Zr3GaN (Cmcm, No. 63), uniaxial [001] strain of -2% by r²SCAN → unit cell dimension a 3.415 angstrom, b 11.48 angstrom, lattice constant c 8.673 angstrom, theoretical density 6.979 g/cc, mean nearest-neighbor separation 2.374 angstrom, shortest center-to-vertex distance in the Ga coordination polyhedron 2.796 angstrom
Hg2Zn2S3Te (R3m, No. 160), biaxial ε_∥ = +0.5%, (11-20) plane by r²SCAN → unit cell dimension a 4.093 angstrom, lattice constant c 41.31 angstrom, theoretical density 6.315 g/cc, mean nearest-neighbor separation 2.448 angstrom, shortest center-to-vertex distance in the Zn coordination polyhedron 2.317 angstrom, longest Zn–neighbour distance in the first coordination sphere 2.462 angstrom
InBr2I (P6_3/mmc, No. 194) by HSE06 (remark: doubtful: two programs disagree under PBEsol) → unit cell dimension a 5.280 angstrom, lattice constant c 16.63 angstrom
TiAu2Al (P4/mmm, No. 123) by r²SCAN → unit cell dimension a 3.076 angstrom, lattice constant c 6.965 angstrom, theoretical density 11.81 g/cc, mean nearest-neighbor separation 2.751 angstrom
Ga4NP3 (P3m1, No. 156), uniaxial [1-100] strain of -1% by r²SCAN → unit cell dimension a 3.672 angstrom, lattice constant c 12.16 angstrom, theoretical density 4.479 g/cc, mean nearest-neighbor separation 2.196 angstrom, shortest center-to-vertex distance in the N coordination polyhedron 1.961 angstrom, longest N–neighbour distance in the first coordination sphere 2.204 angstrom
Se (C2221), +0.5% uniaxial strain along [100] by rev-vdW-DF2 → unit cell dimension a 5.411 angstrom, b 8.893 angstrom, lattice constant c 4.717 angstrom, theoretical density 4.622 g/cc, mean nearest-neighbor separation 2.306 angstrom, shortest center-to-vertex distance in the Se coordination polyhedron 2.306 angstrom; vs observed: unstrained Se (phase not stated): density 4.79 g/cm³ (one of several solid forms)
C8H10P2 (P2_1/c, No. 14), 1 GPa by r2SCAN+D3(BJ) → unit cell dimension a 6.304 angstrom, b 7.381 angstrom, lattice constant c 9.240 angstrom, theoretical density 1.405 g/cc, mean nearest-neighbor separation 1.175 angstrom, shortest center-to-vertex distance in the H coordination polyhedron 1.091 angstrom
Zr4NO (I4_1md, No. 109), uniaxial [001] strain of -3% by r²SCAN → unit cell dimension a 7.701 angstrom, lattice constant c 6.394 angstrom, theoretical density 6.918 g/cc, mean nearest-neighbor separation 2.245 angstrom, shortest center-to-vertex distance in the N coordination polyhedron 2.240 angstrom, longest N–neighbour distance in the first coordination sphere 2.254 angstrom
Si3Ge6C (R3m, No. 160) by r²SCAN → unit cell dimension a 3.825 angstrom, lattice constant c 46.88 angstrom, theoretical density 4.463 g/cc, mean nearest-neighbor separation 2.271 angstrom, shortest center-to-vertex distance in the Ge coordination polyhedron 2.286 angstrom, longest Ge–neighbour distance in the first coordination sphere 2.457 angstrom
HfRuGe (Pnma, No. 62), biaxial ε_∥ = +1%, (100) plane by r²SCAN → unit cell dimension a 6.378 angstrom, b 4.178 angstrom, lattice constant c 7.483 angstrom, theoretical density 11.73 g/cc, mean nearest-neighbor separation 2.607 angstrom, shortest center-to-vertex distance in the Ru coordination polyhedron 2.491 angstrom
Cu4Ag2PdIn3Sn2 (Pm, No. 6), uniaxial [001] strain of +1% by r²SCAN → unit cell dimension a 7.591 angstrom, b 4.344 angstrom, lattice constant c 14.42 angstrom, theoretical density 8.225 g/cc, mean nearest-neighbor separation 2.595 angstrom, shortest center-to-vertex distance in the Sn coordination polyhedron 2.549 angstrom
CoPt3 (I4/mmm) by PBEsol → unit cell dimension a 3.821 angstrom, lattice constant c 7.696 angstrom, theoretical density 19.04 g/cc, mean nearest-neighbor separation 2.702 angstrom
ordered ZrSe1.6Te0.4 (P3m1, No. 156), biaxial ε_∥ = -3%, (0001) plane by r2SCAN+rVV10 → unit cell dimension a 3.712 angstrom, lattice constant c 32.13 angstrom, theoretical density 5.818 g/cc, mean nearest-neighbor separation 2.700 angstrom, shortest center-to-vertex distance in the Se coordination polyhedron 2.651 angstrom, longest Se–neighbour distance in the first coordination sphere 2.681 angstrom
ScPt5Sb (P4/mmm), at 4.5 GPa by r²SCAN → unit cell dimension a 3.991 angstrom, lattice constant c 7.433 angstrom, theoretical density 16.02 g/cc, mean nearest-neighbor separation 2.701 angstrom, shortest center-to-vertex distance in the Sc coordination polyhedron 2.791 angstrom, longest Sc–neighbour distance in the first coordination sphere 2.822 angstrom
MnGaSn (I4/mmm, No. 139), non-spin-polarized by PBEsol → unit cell dimension a 4.135 angstrom, lattice constant c 11.67 angstrom, theoretical density 8.102 g/cc, mean nearest-neighbor separation 2.566 angstrom
Pd2Pb (P63/mmc) by r²SCAN → unit cell dimension a 4.660 angstrom, lattice constant c 5.751 angstrom, theoretical density 12.90 g/cc, mean nearest-neighbor separation 2.752 angstrom, shortest center-to-vertex distance in the Pd coordination polyhedron 2.690 angstrom, longest Pd–neighbour distance in the first coordination sphere 3.050 angstrom
alpha-NbO2 (I4_1/a, No. 88), biaxial ε_∥ = -1%, (001) plane by HSE06 → unit cell dimension a 13.57 angstrom, lattice constant c 5.992 angstrom, theoretical density 6.013 g/cc, mean nearest-neighbor separation 1.938 angstrom, shortest center-to-vertex distance in the Nb coordination polyhedron 1.904 angstrom, longest Nb–neighbour distance in the first coordination sphere 2.168 angstrom; vs observed: unstrained NbO2 (I41/a): density 5.9 g/cm³ (X-ray); unstrained NbO2 (tetragonal, I41/a): a = 13.71, c = 5.985 Å (superstructure cell of rutile type)
SrAuSn2 (Cmcm, No. 63), uniaxial [100] strain of +2% by r²SCAN → unit cell dimension a 4.803 angstrom, b 20.23 angstrom, lattice constant c 4.604 angstrom, theoretical density 7.753 g/cc, mean nearest-neighbor separation 2.934 angstrom, shortest center-to-vertex distance in the Au coordination polyhedron 2.675 angstrom
Mn8Sn (I4/mmm, No. 139), uniaxial [001] strain of +2% by r²SCAN → unit cell dimension a 7.563 angstrom, lattice constant c 3.656 angstrom, theoretical density 8.865 g/cc, mean nearest-neighbor separation 2.313 angstrom, shortest center-to-vertex distance in the Mn coordination polyhedron 2.261 angstrom, longest Mn–neighbour distance in the first coordination sphere 2.816 angstrom
full-Heusler Co2MnGa by r²SCAN → unit cell dimension a 5.680 angstrom, theoretical density 8.790 g/cc, mean nearest-neighbor separation 2.460 angstrom; vs observed: a = 5.77 Å (L21 full Heusler, 300 K, powder XRD)
Ti2Co3Ni2Al3 (P4mm, No. 99), 6 GPa by PBEsol → unit cell dimension a 2.807 angstrom, lattice constant c 14.75 angstrom, theoretical density 6.727 g/cc, mean nearest-neighbor separation 2.458 angstrom, shortest center-to-vertex distance in the Ni coordination polyhedron 2.444 angstrom, longest Ni–neighbour distance in the first coordination sphere 2.851 angstrom
KAu2PSe4 (I222, No. 23) by r²SCAN → unit cell dimension a 6.442 angstrom, b 8.272 angstrom, lattice constant c 8.548 angstrom, theoretical density 5.686 g/cc, mean nearest-neighbor separation 2.447 angstrom
Hg2MgZnSe4 (C2) by HSE06 → unit cell dimension a 8.475 angstrom, b 12.00 angstrom, lattice constant c 5.994 angstrom, theoretical density 6.214 g/cc, mean nearest-neighbor separation 2.538 angstrom
ZrSnTe10 (Amm2, No. 38), 2 GPa by r2SCAN+rVV10 → unit cell dimension a 12.52 angstrom, b 4.045 angstrom, lattice constant c 15.09 angstrom, theoretical density 6.457 g/cc, mean nearest-neighbor separation 2.952 angstrom, shortest center-to-vertex distance in the Te coordination polyhedron 2.853 angstrom
Pt5Se6Te4 (P-3m1) by r2SCAN+rVV10 → unit cell dimension a 3.871 angstrom, lattice constant c 25.79 angstrom, theoretical density 9.720 g/cc, mean nearest-neighbor separation 2.591 angstrom
MgPbSSe (R3m, No. 160) by PBEsol → unit cell dimension a 3.984 angstrom, lattice constant c 19.99 angstrom, theoretical density 6.210 g/cc, mean nearest-neighbor separation 2.760 angstrom
Ga3BN3P (Cm), at 9 GPa by r²SCAN → unit cell dimension a 11.74 angstrom, b 3.138 angstrom, lattice constant c 5.512 angstrom, theoretical density 5.402 g/cc, mean nearest-neighbor separation 1.806 angstrom, shortest center-to-vertex distance in the P coordination polyhedron 1.912 angstrom
V5Se2S2 (C2/m), +1.2% biaxial strain in the (001) plane by r²SCAN → unit cell dimension a 12.86 angstrom, b 3.284 angstrom, lattice constant c 8.871 angstrom, theoretical density 5.819 g/cc, mean nearest-neighbor separation 2.397 angstrom, shortest center-to-vertex distance in the S coordination polyhedron 2.337 angstrom
Mg3IrO6 (R-3), +2% biaxial strain in the (0001) plane by r²SCAN → unit cell dimension a 8.749 angstrom, lattice constant c 9.930 angstrom, theoretical density 5.466 g/cc, mean nearest-neighbor separation 1.961 angstrom, shortest center-to-vertex distance in the Mg coordination polyhedron 2.006 angstrom, longest Mg–neighbour distance in the first coordination sphere 2.217 angstrom
HfTaS2Se2 (C2/m, No. 12) by r2SCAN+D3(BJ) → unit cell dimension a 13.57 angstrom, b 3.530 angstrom, lattice constant c 6.148 angstrom, theoretical density 7.244 g/cc, mean nearest-neighbor separation 2.529 angstrom, conventional unit cell angle β 115.2 deg
Hf3TaCu4 (P4/mmm) by PBEsol → unit cell dimension a 3.177 angstrom, lattice constant c 12.55 angstrom, theoretical density 12.72 g/cc, mean nearest-neighbor separation 2.727 angstrom
UCoGa5 (P4/mmm, No. 123) by PBEsol → unit cell dimension a 4.179 angstrom, lattice constant c 6.593 angstrom, theoretical density 9.312 g/cc, mean nearest-neighbor separation 2.579 angstrom; vs observed: a = 4.236, c = 6.728 Å, density 8.88 g/cm³ (HoGa5Co type, single crystal, X-ray density, X-ray diffraction)